Calculated properties

As measured, unstrained Cu (Fm-3m) has a volume of 11.50 Å³/atom (diffraction). Calculations on hcp Cu (under biaxial strain of +1.5% in the (10-10) plane) with GGA-PBEsol yield a volume of 11.5 Å³/atom.

With r2SCAN+rVV10, we obtain for IrPt2Ni5Si8 (space group Pm) (-1.2% biaxial strain in the (001) plane) a volume of 12.7 Å³/atom.

With PBE+U, we obtain for ordered Hf<sub>0.5</sub>Ti<sub>0.5</sub>O<sub>2</sub> (space group Pmc2<sub>1</sub>) a volume of 19.1 Å³/atom.

Calculations on ordered Hg<sub>0.5</sub>Zn<sub>0.5</sub>Se (space group R3m) (under biaxial strain of -1% in the (0001) plane) with GGA-PBEsol yield a volume of 25.2 Å³/atom.

With PBE+D3(BJ), we obtain for AuHO (space group Aem2) a volume of 12.7 Å³/atom.

With PET-MAD-S 1.6 (machine-learned potential), we obtain for Ta<sub>3</sub>Ru<sub>2</sub> (space group P4/mmm) (under biaxial strain of +0.5% in the (100) plane) a volume of 16.2 Å³/atom.

With MEAM (force field), we obtain for Co<sub>2</sub>Pd (space group P-3m1) (under biaxial strain of -2% in the (0001) plane) a volume of 12.2 Å³/atom.

With PET-OMat-S (machine-learned potential), we obtain for Fe<sub>3</sub>NiO<sub>4</sub> (space group Pmmm) (under biaxial strain of +2% in the (001) plane) a volume of 10.5 Å³/atom.

With rev-vdW-DF2, we obtain for AlB3N4 (space group Pmm2) a volume of 9.6 Å³/atom.

Calculations on CsCl-type RuSi (space group Pm-3m) with GGA-PBE yield a volume of 12.7 Å³/atom.

Calculations on Pb<sub>3</sub>Se<sub>2</sub>Te (space group P-3m1) with GFN1-xTB (tight binding) yield a volume of 27.3 Å³/atom.

With PET-OMAD-S (machine-learned potential), we obtain for BiSn (space group Fm-3m) (+1% uniaxial strain along [110]) a volume of 30.7 Å³/atom.

Experiment gives ZrSiO4 (I41/amd) a volume of 10.97 Å³/atom (diffraction). Calculations on ZrSiO<sub>4</sub> (space group F-43m) with MACE-MPA-0 (machine-learned potential) yield a volume of 24.1 Å³/atom.

Calculations on Ti<sub>3</sub>CN<sub>2</sub> (space group P-3m1) (under biaxial strain of +0.8% in the (0001) plane) with MACE-MPA-0 (machine-learned potential) yield a volume of 9.9 Å³/atom.

With GGA-PBEsol, we obtain for ordered WGe<sub>0.8</sub>Si<sub>1.2</sub> (space group Cm) (under biaxial strain of -2% in the (001) plane) a volume of 13.5 Å³/atom.

With GGA-PBEsol, we obtain for YInSc<sub>2</sub>O<sub>6</sub> (space group R32) a volume of 12.2 Å³/atom.